formula, symmetry, system, theory, remark, result, experiment
hexagonal hafnium diboride, -, -, PBEsol, -, D(E) averaged from about 0.2 eV below to about 0.2 eV above EF 0.092 states/eV per atom, -
C₉H₇As₃, #2, at 2 GPa, rVV10, -, lowest zone-center optical phonon frequency (negative if imaginary) 32.95 1/cm, -
CaN₆, #70, -1.2% biaxial strain in the (100) plane, HSE06, -, unit-cell parameter a 5.986 Å; length of lattice vector b 10.96 Å; length of lattice vector c 11.31 Å; D_calc 2.221 g/cm3; mean nearest-neighbour (NN) spacing 1.363 Å; shortest center-to-vertex distance in the Ca coordination polyhedron 2.531 Å, "CaN6 (Fddd): a = 5.954, b = 11.036, c = 11.331 Å (single crystal, single-crystal X-ray diffraction, on the paper's own axes); unstrained CaN6 (Fddd): density = 2.2 g/cm³"
Ni₂Mo, #191, -, MACE-MPA-0 (machine-learned potential), -, E_form -0.1 eV atom⁻¹, -
SrPbCu2As2, P-3m1, -, HSE06, -, computed bandgap 0.0 eV, -
Cr₂WTaC₄, #12, on the lattice of TaWV2C4, HSE06, -, D(E) averaged from about 0.2 eV below to about 0.2 eV above EF 0.194 states/eV per atom; spin polarization P close to the Fermi level -35.61 %; maximum local spin moment 2.479 Bohr magnetons, -
Sr3TiFe2O9, P4/mmm, +0.8% uniaxial strain along [110], r2SCAN, -, strain averaged over the two transverse directions -0.190 %, -
Mg3MoN4, Pmn21, -, HSE06, doubtful, orientationally averaged effective hole mass (harmonic average) 1.576 m_0, -